{"formula": "monoclinic ZnCd2MgSO3", "sg": "#6", "case": "+1.6% strain applied along the [010] axis", "xc": "r2SCAN", "ΔE vs. the undeformed cell [meV atom⁻¹]": 1.032, "axial stress under uniaxial loading (tensile positive) [GPa]": 1.311}
{"formula": "tetragonal Li2Rb2SSe", "sg": "#99", "xc": "PET-OMat-S (machine-learned potential)", "atomic volume [A^3/atom]": 25.7}
{"formula": "tetragonal PtLaAs", "sg": "#109", "case": "(110) biaxial strain, ε = -1.5%", "xc": "r2SCAN", "min. optical phonon freq. at Γ (imag. as negative) [cm⁻¹]": 33.14}
{"formula": "NaLuBi2O6", "sg": "R3", "xc": "PBEsol", "atomic volume [A^3/atom]": 14.6}
{"formula": "La2AgCu", "sg": "Fm-3m", "xc": "PBEsol", "bulk modulus B [GPa]": 59}
{"formula": "orthorhombic Na3HF2", "sg": "#71", "case": "+0.8% strain applied along the [001] axis", "xc": "evGW0@r2SCAN", "calculated VBM–CBM gap [eV]": 8.69}
{"formula": "RuAs4", "sg": "P-1", "xc": "mBEEF", "remark": "doubtful: it includes the strain energy of another functional's geometry", "formation energy from the elements [eV atom⁻¹]": -0.29}
{"formula": "orthorhombic SnAg3", "case": "+2% equibiaxial strain in (001), other strain components zero", "xc": "PBEsol", "remark": "without LO-TO splitting", "ω_max(Γ) [cm⁻¹]": 143}
{"formula": "tetragonal Hg4ZnSe2Te3", "sg": "#119", "xc": "PBEsol", "remark": "without LO-TO splitting", "ω_max(Γ) [cm⁻¹]": 179}
{"formula": "CuBiS2", "sg": "Pnma", "xc": "r2SCAN", "remark": "without LO-TO splitting", "ω_max(Γ) [cm⁻¹]": 321}
{"formula": "monoclinic TlAgO2", "sg": "#12", "xc": "PBEsol", "calculated VBM–CBM gap [eV]": 0.00}
{"formula": "TiTaSi2", "sg": "Immm", "xc": "AM05", "calculated VBM–CBM gap [eV]": 0.00}
{"formula": "ScAu2Al", "sg": "Fm-3m", "xc": "LDA", "formation energy from the elements [eV atom⁻¹]": -0.80}
{"formula": "tetragonal Li2O (lithium oxide)", "sg": "#136", "case": "(001) biaxial strain, ε = +3%", "xc": "PBEsol", "min. optical phonon freq. at Γ (imag. as negative) [cm⁻¹]": 168.6, "lattice contribution to the c-axis thermal conductivity at 300 K [W/(m K)]": 25.92}
{"formula": "tetragonal GaNi2Ti3", "sg": "#123", "xc": "vdW-DF-cx", "remark": "doubtful: it includes the strain energy of another functional's geometry", "formation energy from the elements [eV atom⁻¹]": -0.42}
{"formula": "tetragonal ZnSr2Te2F2", "sg": "#115", "case": "(100) biaxial strain, ε = +3.6%", "xc": "TM", "mean biaxial stress (tension positive) [GPa]": 3.416}
{"formula": "tetragonal SnIn", "sg": "#123", "case": "+2% strain applied along the [100] axis", "xc": "PBEsol", "remark": "doubtful: the k-mesh, or the interpolation on it, may be too coarse", "ΔE vs. the undeformed cell [meV atom⁻¹]": 2.344, "axial stress under uniaxial loading (tensile positive) [GPa]": 1.349}
{"formula": "monoclinic ZrW2HfSi4", "sg": "#6", "xc": "MACE-MPA-0 (machine-learned potential)", "GH [GPa]": 69.49, "Hill-averaged Young's modulus [GPa]": 182.4, "Voigt-Reuss-Hill Poisson ratio ν_VRH": 0.313, "longitudinal wave speed cL in a polycrystal [km s⁻¹]": 5.081, "polycrystalline transverse sound velocity [km s⁻¹]": 2.653, "Debye temperature (elastic) [K]": 352.4}
{"formula": "rhombohedral BiNaTe2", "sg": "#160", "xc": "PBEsol", "electron band mass [mₑ]": 0.13}
{"formula": "hexagonal Ag2Ba", "sg": "#191", "xc": "MACE-MPA-0 (machine-learned potential)", "GH [GPa]": 14.89, "Hill-averaged Young's modulus [GPa]": 38.22, "elastic stiffness constant C11 [GPa]": 56.72, "elastic stiffness constant C12 [GPa]": 29.12, "elastic stiffness constant C13 [GPa]": 18.01, "elastic stiffness constant C33 [GPa]": 34.22}
{"formula": "YPdP", "sg": "F-43m", "xc": "r2SCANh", "calculated VBM–CBM gap [eV]": 1.08}
{"formula": "β-magnesium pyrophosphate", "xc": "PET-OMat-S (machine-learned potential)", "atomic volume [A^3/atom]": 11.0, "experiment": "volume = 10.69 Å³/atom (diffraction)"}
{"formula": "rhombohedral AgAl4ScSe8", "sg": "#160", "xc": "PET-MAD-S 1.6 (machine-learned potential)", "formation energy from the elements [eV atom⁻¹]": -1.03}
{"formula": "monoclinic NbMnSc2O7", "sg": "#8", "xc": "PBEsol", "remark": "doubtful", "electron band mass [mₑ]": 5.82}
{"formula": "cubic Ba2AlNbO6 (barium aluminum niobate)", "sg": "#225", "case": "-2.4% strain applied along the [111] axis", "xc": "rMS-RPBEl", "atomic volume [A^3/atom]": 12.7}
{"formula": "Sc2PdAu", "sg": "Fm-3m", "xc": "LDA", "calculated VBM–CBM gap [eV]": 0.00}
{"formula": "Ta6CN5", "sg": "P-31m", "xc": "r2SCAN", "formation energy from the elements [eV atom⁻¹]": -1.16}
{"formula": "MgZn4Al2", "sg": "C2/m", "xc": "HSE06", "remark": "doubtful: it includes the strain energy of another functional's geometry", "formation energy from the elements [eV atom⁻¹]": 0.03}
{"formula": "tetragonal RhPtW", "sg": "#129", "xc": "HSE06", "remark": "without LO-TO splitting", "ω_max(Γ) [cm⁻¹]": 251}
{"formula": "gamma-iron disilicide", "case": "(001) biaxial strain, ε = +2.4%", "xc": "WC", "min. optical phonon freq. at Γ (imag. as negative) [cm⁻¹]": 283.1}
{"formula": "trigonal Ga5InAs6", "sg": "#156", "xc": "r2SCANh", "calculated lowest direct band-gap energy E_dir [eV]": 0.954}
{"formula": "orthorhombic ZrHfGe2O8", "sg": "#65", "xc": "PET-MAD-S 1.6 (machine-learned potential)", "remark": "without LO-TO splitting", "ω_max(Γ) [cm⁻¹]": 820}